Calculated properties

CuCN (P6mm), on the lattice of AuCN; PBEsol+D3(BJ) (remark: doubtful: it relaxed to a cell whose proportions differ from the given one's by over 8%); CBM effective mass: 0.34 m0
Rb₂MgBr₂Cl₂ (I4/mmm, tetragonal); PBEsol; lowest zone-centre optic mode frequency (negative when imaginary): 47.23 1/cm; average high-frequency dielectric constant: 2.866; mean long-wavelength refractive index: 1.693; optical birefringence (extraordinary minus ordinary): 0.006
CaLa₃Se₄ (Cmmm, orthorhombic); PBEsol; B0: 70 GPa
NaBaHfNbO₆ (F-43m, cubic); SevenNet-l3i5+D3(BJ) (machine-learned potential); longitudinal sound velocity vl (polycrystalline): 6.865 km s⁻¹; vt (polycrystal): 3.881 km s⁻¹; elastic Debye temperature θD: 537.0 K
Ga₂TeS (P-3m1, trigonal), P-3m1 chemical order, 17% hetero-pairs; rev-vdW-DF2; energy per atom referenced to the P-3m1-ordered phase with 0% unlike pairs: -0.206 meV per atom
LaScAg₂Cd₂As₄ (P3m1, trigonal); HSE06; calculated minimum vertical band gap: 1.020 eV
Sc₂VAsO₈ (I-4, tetragonal), +1% strain applied along the [001] axis; r2SCAN; E_strained − E_unstrained: 0.498 meV per atom; uniaxial stress (tension positive): 1.846 GPa
Ba₂TiOS₃ (Immm, orthorhombic); r2SCAN; B0: 72 GPa
IrNi₆Au (P4/mmm, tetragonal); r2SCAN; magnetic moment: 0.7 μ_B/atom
C₁₂H₁₂Cl₄N₂Pd (P-1, triclinic); PET-OMat-S+D3(BJ) (machine-learned potential); mean atomic volume: 11 Å3/atom; vs experiment: volume = 11.74 Å³/atom (193 K, diffraction)
ZrCo₆Si₆ (P6/mmm, hexagonal); WC; density of states within about 0.4 eV of the Fermi energy: 0.635 states/eV per atom
Sr₂IrInO₆ (C2/m, monoclinic); PBEsol; density of states within about 0.2 eV of the Fermi energy: 0.489 states/eV per atom; maximum spin magnetic moment on a single atom: 1.076 Bohr magnetons
AuCuZn4 (C2/m); PET-OMAD-S (machine-learned potential); shear modulus (VRH average): 35.73 GPa; E_Hill: 97.25 GPa; Voigt-Reuss-Hill Poisson ratio ν_VRH: 0.361; longitudinal sound velocity vl (polycrystalline): 3.960 km s⁻¹; vt (polycrystal): 1.847 km s⁻¹; elastic Debye temperature θD: 258.1 K
CoGaGe (P4/nmm); vdW-DF2 (remark: doubtful: it includes the strain energy of another functional's geometry); ΔHf: 0.1 eV per atom
ErZrCo₂ (Fm-3m, cubic), biaxially strained by -3% in the (110) plane; HSE06; calculated energy band gap: 0.0 eV
InPd₆Te (P4/mmm, tetragonal); r2SCAN; ΔHf: -0.4 eV per atom
InAl₃Sb₂As₂ (R3m, rhombohedral), biaxially strained by -2.25% in the (0001) plane; r2SCANh; calculated minimum vertical band gap: 0.594 eV
Sc₅Co₄Ga (P4/mmm, tetragonal); PBEsol+DMFT; highest long-lived on-site d-electron moment in the paramagnetic (PM) phase: 0.306 Bohr magnetons; maximum instantaneous local moment of a d shell: 1.451 Bohr magnetons; quasiparticle mass enhancement factor m*/mb: 1.562
SnGe₄Se₃Te₂ (I4mm, tetragonal), biaxially strained by -1% in the (110) plane; r2SCAN; CBM effective mass: 0.16 m0
Nb₂V₂B₃ (C2/m, monoclinic); HSE06; lowest zone-centre optic mode frequency (negative when imaginary): 180.9 1/cm
Sc3Co4Hg (R-3m); SevenNet-0 (machine-learned potential); ΔHf: -0.2 eV per atom
Ta₃Mo₄ (I4/mmm, tetragonal); r2SCAN-L; calculated energy band gap: 0.0 eV
Ca₄Ag₃Ge (R-3m, rhombohedral), +0.8% strain applied along the [11-20] axis; PBEsol; density of states within about 0.2 eV of the Fermi energy: 0.427 states/eV per atom; E_strained − E_unstrained: 0.289 meV per atom; uniaxial stress (tension positive): 0.539 GPa
TaNb₂VO₁₀ (Cm, monoclinic), under 8 GPa pressure; PBEsol; hole eff. mass (directional harmonic avg.): 1.780 m0
CaAuMg₃ (I4mm, tetragonal); PBEsol; lowest zone-centre optic mode frequency (negative when imaginary): 96.49 1/cm
ZrTa₂Fe₃ (P4/mmm, tetragonal); SCAN (remark: doubtful: it includes the strain energy of another functional's geometry); ΔHf: -0.1 eV per atom
ScCoF₆ (R-3, rhombohedral), at the lattice parameters of TlCoF₆; LDA; spin polarization ratio near the Fermi energy: -99.99 %; maximum spin magnetic moment on a single atom: 3.060 Bohr magnetons
Tl₂CdTe₂ (P2₁/m, monoclinic); HSE06; calculated energy band gap: 0.5 eV
VTaS₄ (P2₁2₁2, orthorhombic); HSE06 (remark: doubtful: it includes the strain energy of another functional's geometry); total-energy difference E − E(ordered P2/c): 2.799 meV per atom
Pd₈Sn₃Pb (Pm, monoclinic), -2% strain applied along the [100] axis; r2SCAN; unit-cell parameter a: 5.640 angstrom; b: 4.398 angstrom; lattice parameter c: 8.275 angstrom; ρ_calc: 11.45 g/cm^3; mean nearest-neighbour (NN) spacing: 2.710 angstrom; distance from palladium to the closest atom in its first coordination shell: 2.669 angstrom
CdCu₂I₄ (I-42m, tetragonal); PBEsol (remark: doubtful); static relative permittivity: 8
CoSi2 (I4/mcm); r2SCAN; unit-cell parameter a: 5.436 angstrom; lattice parameter c: 4.802 angstrom; ρ_calc: 5.388 g/cm^3; mean nearest-neighbour (NN) spacing: 2.373 angstrom; minimum distance from Co to any other atom: 2.373 angstrom; vs experiment: CoSi2 (Fm-3m): density = 4.9 g/cm³ (300 K)